DFT results

Crystal; Space group; Case; Method; Remark; Calculated electronic band gap [eV]; experiment
hexagonal MoSeTe; P6₃mc; 2D sheet, 1 layer; sX-LDA; -; 1.51; -
monoclinic AgGaSeSO₈; Cm; -; MS2; -; 1.98; -
CaLaCuTe3; P21/m; (001) surface, 9.6 Å film; HSEsol; -; 1.50; -
NiWO4; P2/c; (010) surface, 11.2 Å film; DFT (PBEsol); not the ground state; 0.33; bulk NiWO4 (wolframite, P2/c): band gap = 2.97 eV
Sn2Ge3STe4; Cm; -; HSE06 hybrid DFT; doubtful: the cells may differ in a second way, such as a distortion that only some of them made, so their differences needn't come from the stated change; 0.48; -
rhombohedral LiCrSe₂; R3̄m; (112̄0)-oriented surface, 3.7 Å film; HSE06 hybrid DFT; -; 0.00; -
ilmenite magnesium titanium trioxide; -; -; TASK; -; 4.64; band gap = 3.7 eV (geikielite)
tetragonal ordered Zr₀.₆Ti₀.₄N; I4/mmm; (001)-oriented surface, 11.1 Å film; HSE03; -; 0.00; -
hexagonal RbK₂Bi; P6̄m2; (112̄0)-oriented surface, 9.3 Å film; HISS+SOC; doubtful: the gap is so narrow that the bands may be crossed or inverted; 0.12; -
tetragonal MgLaPd₂Al; P4/nmm; (100)-oriented surface, 12.8 Å film; r²SCAN+rVV10; -; 0.00; -
rocksaline MgWN₂; -; -; OFR2; -; 1.12; -
tetragonal Zr₂NbPd; P4/mmm; (110)-oriented surface, 9.5 Å film; v2-sregTM; -; 0.00; -
monoclinic FePdSb₄; P2₁/c; (010)-oriented surface, 6.4 Å film; HSE06 hybrid DFT; -; 0.00; -
rhombohedral FeCo₄Ni₂; R3m; (112̄0)-oriented surface, 4.9 Å film; DFT (PBEsol); -; 0.00; -
monoclinic TaTiNi₁₀; C2/m; -; AM05; -; 0.00; -
orthorhombic BaMgSi; Pnma; -; rSCAN; -; 0.24; -
orthorhombic Cd₂HgTe₃; Cmc2₁; -; r2SCAN meta-GGA; -; 0.62; -
trigonal Sc₂CuGa₃; P3m1; (112̄0)-oriented surface, 6.3 Å film; HISS; -; 0.00; -
rhombohedral Ca₂AuO₂Br; R3̄m; (112̄0)-oriented surface, 9.4 Å film; HSE06 hybrid DFT; -; 3.46; -
Rh3Co7; Amm2; (110) surface, 5.8 Å film; HISS; -; 0.00; -
rhombohedral Sr₂PtAl; R3m; (112̄0)-oriented surface, 10.8 Å film; r2SCAN meta-GGA; -; 0.00; -
orthorhombic PdCu₅; Cmmm; (100)-oriented surface, 5.5 Å film; HSE06 hybrid DFT; -; 0.00; -
tetragonal MgZr₂Mo; P4/mmm; (110)-oriented surface, 7.2 Å film; r²SCAN+SOC; -; 0.00; -
monoclinic Ca₃Hf₂TaN₆; C2/m; (100)-oriented surface, 20.8 Å film; r2SCAN meta-GGA; -; 0.00; -
tetragonal ordered PbSe₀.₅Te₀.₅; P4/nmm; (101)-oriented surface, 8.4 Å film; TASK; -; 1.34; bulk PbSe0.5Te0.5 (alloy, Fm-3m): band gap = 0.3 eV (300 K, optical gap)
orthorhombic Zr₃RuO; Cmcm; (110)-oriented surface, 9.4 Å film; PBEsol+DMFT; -; 0.00; -
Ba5As2P; Ama2; -; r2SCAN meta-GGA; -; 0.00; -
monoclinic strontium metatantalate; C2/m; (010)-oriented surface, 7.7 Å film; HSE06 hybrid DFT; -; 5.33; bulk SrTa2O6 (orthorhombic, Pnma): band gap = 4.4 eV
orthorhombic CuSbS; Pnma; (010)-oriented surface, 7.9 Å film; HSE06 hybrid DFT; -; 0.00; -
monoclinic MgCd₃SSe₃; Cm; (010)-oriented surface, 10.6 Å film; HSE06 hybrid DFT; -; 2.64; -
Ti2Sn3SSe9; Cm; sheet, 2 layers; HSE06+D3(BJ); -; 0.00; -
trigonal yttrium(III) fluoride; P3̄c1; -; DFT-LDA; -; 7.50; -